Computed values

* Na<sub>2</sub>SnTeO<sub>6</sub> (R3): r²SCAN atomic volume 13.0 Å³/atom; vs lab value: Na2SnTeO6 (P21/c): volume 11.35 Å³/atom (diffraction)
* Cs<sub>2</sub>AcLaS<sub>4</sub> (P2/m): rev-vdW-DF2 atomic volume 33.3 Å³/atom
* Cu<sub>2</sub>Br<sub>3</sub>Cl (Pm): BEEF-vdW (remark: doubtful: it relaxed to a cell whose proportions differ from the given one's by over 8%) atomic volume 28.7 Å³/atom
* Au<sub>2</sub>SiS<sub>3</sub> (Cmc2<sub>1</sub>): PBEsol atomic volume 23.1 Å³/atom